crystal; space group; case; functional; remark; result; observed
AlAgAs2P2; C2; at a pressure of 1 GPa; DFT (PBEsol); -; calculated VBM–CBM gap 0.87 eV; -
Mg3Pb3S2Se4; P4mm; -; r2SCAN meta-GGA; doubtful; average electron effective mass 0.23 m_0; -
LiBeP; P4/nmm; on the lattice of LiBeAs; GW (G₀W₀@PBE); -; calculated VBM–CBM gap 2.04 eV; -
AuRbSe; Cmcm; -; DFT (PBE); -; "average electronic part of the relative permittivity 4.423; zero-frequency electronic refractive index (directional average) 2.103"; -
LiSbSe2; Cm; -; r2SCAN meta-GGA; without LO-TO splitting; highest Γ-point phonon frequency 233 cm^-1; -
Zn5MgO6; R3; -2% isotropic strain within the (0001) plane; DFT (PBEsol); -; average electron effective mass 0.18 m_0; -
VTaO5; Pmn21; +1.6% isotropic strain within the (010) plane; PET-OMAD-S+D3(BJ) (machine-learned potential); without LO-TO splitting; highest Γ-point phonon frequency 978 cm^-1; -
Sr2NiMoO6 (strontium nickel molybdate); I4/m; -; PBEsol+U; not the ground state; largest single-site spin moment (m_max) 1.744 μ_B; ordered moment 1.92 μB (for Ni, 2 K, neutron powder diffraction)
Mg2PI; R3m; -; RPBE; doubtful: it includes the strain energy of another functional's geometry; E_form -0.62 eV per atom; -
ordered Ge0.125Si0.875C; R3m; -0.8% isotropic strain within the (0001) plane; DFT (PBE); -; calculated VBM–CBM gap 1.33 eV; -
TiZr2SiO8; Cmmm; uniaxially strained by -2% along [100]; r2SCAN meta-GGA; -; calculated minimum direct band gap 2.105 eV; -
In2Pd3; R-3m; -; DFT-LDA; -; calculated VBM–CBM gap 0.00 eV; -
Ba2CdSnH8; P4mm; -3% biaxial strain in the (001) plane; r2SCAN+D3(BJ); -; calculated VBM–CBM gap 0.00 eV; -
ScInZn3O6; R3m; under uniaxial strain of +3% in the [11-20] direction, other dimensions fixed; DFT (PBEsol); -; "harmonic mean of the directional hole effective masses 1.540 m_0; elastic strain energy 7.390 meV/atom; uniaxial stress σ (positive in tension) 6.543 GPa"; -
Zr3PbBa2O9; P4/mmm; at a pressure of 10 GPa; DFT (PBEsol); -; volumetric strain -5.239 %; -
B6AsSb5; P3m1; -; PET-OMat-S (machine-learned potential); -; V/N 17.6 Å³/atom; -